Computed values

Compound  Space group  System  Theory  Remark  Result  measured
C5H3Cl2HgI2N  C2/c  -  rev-vdW-DF2  -  calculated E$_{g}$^dir 2.375 eV  -
HgCdSTe  R3m  +2% biaxial strain in the (0001) plane, other dimensions held  M08-SO  -  calculated E$_{g}$^dir 1.590 eV  -
nitrogen  Cmcm  -  GW (G0W0@HSE06)  -  calculated E$_{g}$^dir 14.23 eV  N2 (Pa-3): optical gap = 8.5 eV (film, 6 K, VUV absorption)
NaLiZnO$_{2}$  P3m1  -  DFT-HSE06  -  calculated E$_{g}$^dir 3.378 eV; directionally averaged hole effective mass (harmonic mean) 1.175 m₀  -
α-PbO2-type magnesium hydride  -  +1.6% uniaxial deformation along [010]  DFT (LDA)  -  calculated E$_{g}$^dir 3.577 eV  -
Ba$_{5}$Bi$_{2}$OTe  P4/mmm  -  DFT-HSE06  -  calculated E$_{g}$^dir 0.996 eV; arithmetic mean of the Voigt and Reuss shear moduli 19.12 GPa; Young's modulus (Voigt–Reuss–Hill average) 47.99 GPa; second-order elastic constant C$_{11}$ 64.19 GPa; second-order elastic constant C$_{12}$ 20.00 GPa; second-order elastic constant C$_{13}$ 17.43 GPa  -
GaAlSe$_{3}$  Cmc2$_{1}$  -1% uniaxial deformation along [001]  HSE06+D3(BJ)  -  calculated E$_{g}$^dir 1.849 eV  -
ordered Si$_{0.4}$Ge$_{0.6}$  R3m  4.5 GPa  DFT-r2SCAN  -  calculated E$_{g}$^dir 1.207 eV  -
MgZnGeSiAs4  I-4  -  MS1  -  calculated E$_{g}$^dir 1.384 eV  -
Pb$_{3}$Hg$_{5}$Te$_{8}$  P3m1  -  DFT-HSE06  -  calculated E$_{g}$^dir 0.433 eV  -
YScTl$_{2}$Se$_{4}$  P2/m  -  vdW-DF-cx  -  calculated E$_{g}$^dir 0.836 eV  -
Li$_{4}$HF$_{3}$  Pm$\bar{3}$m  -  B1WC  -  calculated E$_{g}$^dir 8.405 eV  -
SrCaPd$_{2}$O$_{6}$  Amm2  -  DFT-HSE06  -  calculated E$_{g}$^dir 2.236 eV  -
Ge$_{4}$SPoTe$_{2}$  Fmm2  -  MN15  doubtful  calculated E$_{g}$^dir 1.823 eV  -
sodium octafluorotantalate  C2/c  (100) plane strained biaxially by -2%  GW (G0W0@PBE)  -  calculated E$_{g}$^dir 9.115 eV  -
CsLiSe  Cmcm  -  DFT-HSE06  -  calculated E$_{g}$^dir 2.785 eV; directionally averaged hole effective mass (harmonic mean) 1.332 m₀  -